Crystal & Space group & System & Functional & Result & lab value \\
\hline
Mo2Ru3Ag3 & Amm2 & - & DFT (r2SCAN) & a-axis lattice constant 4.465 Å; lattice constant b 5.582 Å; cell parameter along the c axis 9.901 Å; theoretical density 11.02 g/cm^3; mean nearest-neighbour distance 2.605 Å & - \\
Ga$_2$Se$_2$Te & R$\bar{3}$m, no. 166 & ε$_{biax}$ = -0.5% in the (0001) plane & r2SCAN+rVV10 & a-axis lattice constant 3.757 Å; cell parameter along the c axis 28.79 Å; theoretical density 6.016 g/cm^3; mean nearest-neighbour distance 2.583 Å; minimum distance from Te to its nearest neighbors 2.960 Å; maximum distance from Te to its first-shell neighbors 2.960 Å & - \\
BeCuAgGeSe$_4$ & I$\bar{4}$, no. 82 & - & DFT (r2SCAN) & a-axis lattice constant 5.429 Å; cell parameter along the c axis 11.78 Å; theoretical density 5.442 g/cm^3; mean nearest-neighbour distance 2.354 Å & - \\
SiSSe & C2/m, no. 12 & at 1 gigapascals & HSE06+D3 & a-axis lattice constant 11.32 Å; lattice constant b 5.654 Å; cell parameter along the c axis 5.473 Å; theoretical density 3.007 g/cm^3; mean nearest-neighbour distance 2.172 Å; minimum distance from Si to its nearest neighbors 2.125 Å & SiSSe (phase not stated) at ambient pressure: density 2.63 g/cm³ (orthorhombic, shock-synthesised) \\
In$_3$AlAsP$_3$ & Pmm2, no. 25 & - & DFT (r2SCAN) & a-axis lattice constant 4.137 Å; lattice constant b 8.248 Å; cell parameter along the c axis 5.851 Å; theoretical density 4.486 g/cm^3; mean nearest-neighbour distance 2.472 Å & - \\
TiV2Ga3 & Cmmm & -2.4% uniaxial strain along [010] & DFT (r2SCAN) & a-axis lattice constant 3.844 Å; lattice constant b 11.03 Å; cell parameter along the c axis 4.014 Å; theoretical density 7.005 g/cm^3; mean nearest-neighbour distance 2.630 Å; minimum distance from Ga to its nearest neighbors 2.638 Å & - \\
NaCl-type CdS & - & +1% strain applied along the [111] axis & DFT (r2SCAN) & a-axis lattice constant 5.467 Å; theoretical density 5.873 g/cm^3; mean nearest-neighbour distance 2.734 Å; minimum distance from S to its nearest neighbors 2.734 Å; maximum distance from S to its first-shell neighbors 2.734 Å; average Poisson strain -0.303 % & unstrained CdS (Fm-3m): a = 5.464 Å (powder); unstrained CdS (greenockite, hexagonal, P63mc): density 4.82 g/cm³ \\
RbCN & Pmmn, no. 59 & - & hybrid DFT (HSE06) & a-axis lattice constant 4.503 Å; lattice constant b 6.507 Å; cell parameter along the c axis 5.500 Å; theoretical density 2.298 g/cm^3; mean nearest-neighbour distance 1.787 Å; average distance from Rb to its 8 nearest neighbors 3.216 Å & RbCN (cubic, Fm-3m): density 2.3 g/cm³ (298 K) \\
Ga7AlS8 & P3m1 & -0.5% uniaxial strain along [11-20] & r2SCAN+D3(BJ) & a-axis lattice constant 3.575 Å; cell parameter along the c axis 31.16 Å; theoretical density 3.727 g/cm^3; mean nearest-neighbour distance 2.320 Å; minimum distance from S to its nearest neighbors 2.303 Å; maximum distance from S to its first-shell neighbors 2.330 Å & - \\
CsCu2BiCl6 & R-3 & - & DFT (r2SCAN) & a-axis lattice constant 6.874 Å; cell parameter along the c axis 24.38 Å; theoretical density 3.404 g/cm^3; mean nearest-neighbour distance 2.398 Å; minimum distance from Cu to its nearest neighbors 2.221 Å; maximum distance from Cu to its first-shell neighbors 2.221 Å & - \\
Cu$_3$TaS$_3$Te & R3m, no. 160 & - & hybrid DFT (HSE06) & a-axis lattice constant 8.199 Å; cell parameter along the c axis 9.458 Å; theoretical density 5.386 g/cm^3; mean nearest-neighbour distance 2.357 Å; minimum distance from Cu to its nearest neighbors 2.350 Å; maximum distance from Cu to its first-shell neighbors 2.864 Å & - \\
4H-ZnS & P6$_3$mc, no. 186 & - & DFT (r2SCAN) & a-axis lattice constant 3.808 Å; cell parameter along the c axis 12.46 Å; theoretical density 4.136 g/cm^3; mean nearest-neighbour distance 2.333 Å; minimum distance from S to its nearest neighbors 2.332 Å; maximum distance from S to its first-shell neighbors 2.338 Å & a = 3.82, c = 12.48 Å (4H); ZnS (phase not stated): density 4.09 g/cm³ (Irtran 2) \\